Crystal; Space group; Case; Theory; Remark; Result; expt.
Zn7Cr2Nb4; R-3m; -; DFT (PBE); -; maximum local spin moment 0.000 μB; -
TaSiC2; P3m1; P3m1 atomic arrangement with 12% mixed pairs; r2SCAN meta-GGA; doubtful: it includes the strain energy of another functional's geometry; E_f -0.2 eV per atom; -
rock-salt VN; Fm-3m; -; DFT (PBEsol); -; "near-Fermi-level density of states (DOS, window half-width ≈ 0.2 eV) 0.824 states/eV per atom; mean carrier speed at the Fermi energy 4.539 10⁵ m/s; shear modulus (VRH average) 176.4 GPa; Young's modulus E in the Hill approximation 452.4 GPa; elastic stiffness constant C11 695.4 GPa; elastic stiffness constant C12 172.1 GPa"; "shear modulus = 142 GPa (NaCl type), Young's modulus = 380 GPa (cubic, 298 K); VN (cubic, Fm-3m): C11 = 530 GPa (epitaxial single-crystal film on MgO(001), 1.2 um thick, SAW velocity directional variation), C12 = 121 GPa (epitaxial single-crystal film on MgO(001), 1.2 um thick, SAW velocity directional variation)"
GaScYN3; I4mm; fixed YScAlN3 cell; revTPSS; -; calculated E_g^dir 0.587 eV; -
La2Pb; P63/mmc; -; PET-OMat-S (machine-learned potential); -; "shear modulus (VRH average) 18.38 GPa; Young's modulus E in the Hill approximation 48.51 GPa; elastic stiffness constant C11 68.15 GPa; elastic stiffness constant C12 43.87 GPa; elastic stiffness constant C13 23.11 GPa; elastic stiffness constant C33 87.34 GPa"; -
anti-CdCl2-type Cs2O; -; -; DFT (PBEsol); without LO-TO splitting; top zone-centre optical mode 287 1/cm; -
BeNi; Pm-3m; -; DFT-LDA; -; "near-Fermi-level density of states (DOS, window half-width ≈ 0.2 eV) 0.481 states/eV per atom; mean carrier speed at the Fermi energy 4.355 10⁵ m/s"; -
Hg5SSe4; R3m; -; DFT (PBEsol); -; atomic volume 28 Å^3/atom; -
Li3N; P6/mmm; -; GW (G0W0 from PBE); -; calculated band gap E_g 1.8 eV; band gap = 2.18 eV (hexagonal alpha-Li3N, single crystal, optical measurement)
NiPtFe2; Cmmm; +1.5% (010) biaxial strain; DFT (PBEsol); -; atomic volume 12 Å^3/atom; -
WSSe; -; two-dimensional crystal, in-plane ε_xx = ε_yy = -0.75%; CHGNet 0.3.0 (machine-learned potential); -; lowest q = 0 optical phonon frequency ν_opt (minus sign if imaginary) 156.6 1/cm; -
Ge3Si3N8; Pm; -0.75% [100] uniaxial strain; DFT (PBEsol); -; "lattice parameter a 7.764 Å; unit-cell edge length b 2.999 Å; c lattice constant 7.851 Å; crystallographic density D_x 4.327 g/cm^3; mean distance to the closest neighbouring atom 1.768 Å; minimum distance from N to its nearest neighbors 1.737 Å"; -
cubic NbN; -; -; PW91+SOC; -; "near-Fermi-level density of states (DOS, window half-width ≈ 0.2 eV) 0.499 states/eV per atom; mean carrier speed at the Fermi energy 8.138 10⁵ m/s"; -
AlBN2; P3m1; -3.6% (0001) biaxial strain; DFT (PBE); -; "strain energy per atom 39.84 meV atom⁻¹; ⟨σ_∥⟩ (tension positive) -22.60 GPa"; -
PtNiPd2Ge4; Pm; -1.6% (001) biaxial strain; DFT (PBEsol); -; "near-Fermi-level density of states (DOS, window half-width ≈ 0.2 eV) 0.337 states/eV per atom; strain energy per atom 5.239 meV atom⁻¹; ⟨σ_∥⟩ (tension positive) -3.363 GPa"; -
Pt4S3Se4Te; Pm; +2% biaxial strain in (001), no Poisson relaxation; rev-vdW-DF2; -; "mean distance to the closest neighbouring atom 2.400 Å; minimum distance from Te to its nearest neighbors 2.603 Å; largest Te–ligand distance in the first coordination shell 3.366 Å"; -
MoFeP2; P-3m1; -; DFT-LDA; -; "near-Fermi-level density of states (DOS, window half-width ≈ 0.2 eV) 0.638 states/eV per atom; mean carrier speed at the Fermi energy 3.009 10⁵ m/s"; -
MoTe2; -; two-dimensional crystal, uniaxially strained in-plane by +0.8%, normal to a shortest lattice vector; DFT-LDA; -; lowest q = 0 optical phonon frequency ν_opt (minus sign if imaginary) 119.6 1/cm; -
Mn4HoP2; P42/mnm; -; DFT (PBE); -; E_f -0.7 eV per atom; -
GeBi2Sb2Te7; P3m1; -1.6% biaxial strain in the (0001) plane; PBE0@PBE; doubtful: the step to a band edge, which was taken from another method's bands, may not hold here; calculated E_g^dir 0.994 eV; -
WTe2; -; two-dimensional crystal; SCAN; -; average in-plane Young's modulus of the sheet 94.70 N/m; -
AuPd; Imm2; -; r2SCAN meta-GGA; -; energy relative to the P4/nmm ordering -28.85 meV atom⁻¹; -
AuNaClBr; R3m; -; DFT (PBE); doubtful; directionally averaged hole effective mass (harmonic mean) 0.378 m_0; -
InSc2N3; Immm; -; PET-OMat-S (machine-learned potential); -; atomic volume 12 Å^3/atom; -